Simulation summary

formula	space group	system	functional	remark	electron affinity [eV]	lab value
Pt2Pd2Se4TeS3	-	2D slab	PBEsol	doubtful	4.13	-
CdZnS2	-	(11-20) film, about 8 Å thick (on the ordered crystal's own axes), with Se for the outermost S	PBE	-	3.85	-
PbTiCl6	R3	sheet, 2 layers	PBE+D3(BJ)	doubtful	5.70	-
TiSiC2(11-20) surface	P3m1, no. 156	4.9 Å thick film	HSE06	-	3.41	-
orthorhombic tridymite (SiO2)	C2221, no. 20	(110) slab, 4.4 Å thick film	LDA	-	2.60	SiO2 (amorphous): electron affinity 0.9 eV (298 K)
3R-MoS2	-	2D slab, 1 layer thick	LDA	-	4.38	MoS2 (P63/mmc): electron affinity 4 eV
Nb2SeS3Br4	Cm	sheet, 1 layer	HSE06@PBE	-	3.61	-
GeTe	-	2D slab	revPBE	-	3.27	-
KBiS2	R-3m	(10-10) surface, 7.2 Å film	r²SCAN	-	4.18	-
CuInSSe	R3m	(11-20) surface, 6.0 Å film	PBE	-	4.54	-
Sb2SeTe2	R3m, no. 160	2D slab, 3-layer	PBE+D3(BJ)	doubtful	4.07	-
rock-salt PbTe(001) surface	-	9.6 Å thick film	LDA	-	3.95	PbTe (Fm-3m): electron affinity 4.6 eV (photoemission)
CsGaS2-mC16(001) surface	-	8.3 Å thick film	PBEsol+D3	-	2.25	-
GeCrTe3	-	2D slab	HSE06	-	4.19	-
Sc2TiSiO7	Cm	(010) surface, 4.3 Å film	r²SCAN	-	1.82	-
MgZnO2(110) surface	P4/mmm, no. 123	6.4 Å thick film	HSE06@PBE	-	2.94	-
In2GaAlN4(11-20) surface	P3m1, no. 156	6.7 Å thick film	HSE06@PBE	-	4.32	-
aluminum chloride (AlCl3)	-	neutral Al antisite on the Cl site in a sheet, 32-atom cell	LDA	doubtful	3.58	-
AgCuI2	P21/m	sheet, 1 layer	PBE+D3	-	3.24	-
SnHfO3	R-3	sheet, 2 layers	HSE06@PBE	-	2.10	-
1T-HfSe2	P-3m1, no. 164	2D slab, 1 layer thick	HSE06@PBE	-	4.61	-
Ga2AlAs2Sb(100) surface	Pmn21, no. 31	6.2 Å thick film	HSE06@PBE	-	4.61	-
Zn4S3Se	P3m1	(11-20) surface, 3.8 Å film	revPBE	-	2.69	-
InGa2Se2S	Cm, no. 8	2D slab, 1 layer thick	PBE	doubtful	3.79	-
Al3As2Sb(11-20) surface	P3m1, no. 156	8.3 Å thick film	HSE06@PBE	-	3.98	-
PbSnO2	Pmma, no. 51	2D slab, 2-layer	r2SCAN+rVV10	-	2.84	-
orthorhombic MgGeN2(100) surface	-	13.7 Å thick film	PBE	-	3.39	-
tetragonal zircon BiVO4(110) surface	-	7.7 Å thick film	PBEsol	-	5.28	-
In4TeSeS2	Pm, no. 6	2D slab, 2-layer	r2SCAN+D4	doubtful	4.78	-
Hg2STe(11-20) surface	R3m, no. 160	8.8 Å thick film	PBEsol	-	4.51	-
ferroelectric LiTaO3(11-20) surface	R3c, no. 161	5.1 Å thick film	LDA	-	2.81	-
tetragonal ZrO2(100) surface	-	3.6 Å thick film	PBE	-	2.49	ZrO2 (phase not stated): electron affinity 2.5 eV